DFT results

According to HSEsol, the (0001) surface of aluminum hafnium zirconium carbide Al<sub>4</sub>HfZr<sub>2</sub>C<sub>6</sub> (R-3m) (film thickness 16.3 Å) (remark: doubtful: it includes the strain energy of another functional's geometry) has a surface energy of 1.27 J m⁻². At the MACE-MPA-0 (machine-learned potential) level, a neutral Al vacancy in Ga5AlN6 (Pmm2) (48-atom cell, from the pure elements) shows a formation energy E<sub>f</sub> of 7.85 eV. According to r2SCAN+SOC, Mg4ZnHg3F8 (R-3m) has a calculated E<sub>g</sub> of 0.00 eV. At the PBEsol level, ordered Mg<sub>0.25</sub>Zn<sub>0.25</sub>Hg<sub>0.5</sub>Te (Fmm2) shows a cell parameter a of 9.068 Å, a b-axis length of 9.070 Å, a c-axis length of 12.64 Å, a volumetric mass density of 6.394 g/cc, an average nearest-neighbour interatomic distance of 2.701 Å and a mean bond length at the Hg site for 4-fold coordination of 2.816 Å. According to HSE06, Te on the Se site (TeSe) in thallium mercury tin selenide Tl<sub>2</sub>HgSnSe<sub>4</sub> (I-42m) (6.25% Te-doped) (remark: doubtful: the cells may differ in a second way, such as a distortion that only some of them made, so their differences needn't come from the stated change) has a calculated largest gap near E<sub>F</sub> of 1.474 eV and a calculated HOMO-LUMO gap of 1.474 eV. In the lab, undoped Tl2HgSnSe4 (I-42m) shows a band gap of 1.26 eV. According to MVS, the (110) surface of TiPdNiGa (F-43m) (6.4 Å film) has an E<sub>vac</sub> − E<sub>F</sub> of 4.24 eV. At the PBEsol level, a neutral missing As atom (VAs) (site 2 of 3) in strontium silver copper arsenide Sr<sub>2</sub>AgCu<sub>3</sub>As<sub>4</sub> (P-4m2) (30-atom supercell, referenced to the pure elements) shows a formation energy E<sub>f</sub> of 0.83 eV. According to HSE06, the (110) surface of In<sub>2</sub>PBi (I-42d) (film thickness 6.7 Å) has an electron affinity of 4.14 eV.